- pyrite-type SnO2 (Pa-3): HSE calculated band gap 2.68 eV; vs experiment: SnO2 (P42/mnm): band gap = 3.6 eV (300 K, optical)
- SrAgAsO4 (Cmcm), (112) surface: r²SCAN E_vac − E_VBM 5.60 eV